Q: What does PET-OMat-S (machine-learned potential) give for TaVCo2 (P4/mmm)?
A: The modulus of rigidity (Hill average) is 66.88 GPa, the Young's modulus (Voigt–Reuss–Hill average) is 179.6 GPa, the C11 is 264.7 GPa, the C12 is 148.9 GPa, the C13 is 149.2 GPa and the C33 is 288.1 GPa.

Task: estimate the LDA result for SnFeGe (Ima2) (spins alternating (110) planes).
Answer: DOS within ~0.4 eV of EF 0.821 states/eV per atom, largest single-site spin moment (m_max) 1.440 μ_B and energy relative to the ferromagnetically initialized state 120.1 meV per Fe atom

Q: What does PBE0@PBE give for WSSe (P-6m2) (+4.5% biaxial strain in the (0001) plane)?
A: The calculated band-gap energy is 1.2 eV.
Experimentally, WSSe (P3m1) has an optical gap of 1.9 eV (film, 1 layer, 0 K, photoluminescence).

Q: What does PET-OMat-S+D3(BJ) (machine-learned potential) give for Ga2TeSe (Cm)?
A: The lowest zone-centre optic mode frequency (negative when imaginary) is 43.86 cm⁻¹.

Task: estimate the GGA-PBE result for TaCu (R-3m) (+2.25% biaxial strain in the (0001) plane, other dimensions held).
Answer: DOS within ~0.2 eV of EF 0.756 states/eV per atom and ⟨vF⟩ 5.198 10⁵ m/s

Q: What does LDA give for Au2O2Se (I4/mmm) (remark: doubtful)?
A: The DOS within ~0.2 eV of EF is 0.787 states/eV per atom.

Task: estimate the PET-OMAD-S+D3(BJ) (machine-learned potential) result for cubic double perovskite Sr2ZnWO6 (at 2 GPa).
Answer: V/N 12 Å³/atom
In the lab, Sr2ZnWO6 (Fm-3m) at ambient pressure shows a volume of 12.59 Å³/atom (diffraction).

Task: estimate the SCAN result for V3Al (Pm-3n).
Answer: DOS within ~0.2 eV of EF 1.073 states/eV per atom, spin polarisation near the Fermi level -32.21 % and largest single-site spin moment (m_max) 0.540 μ_B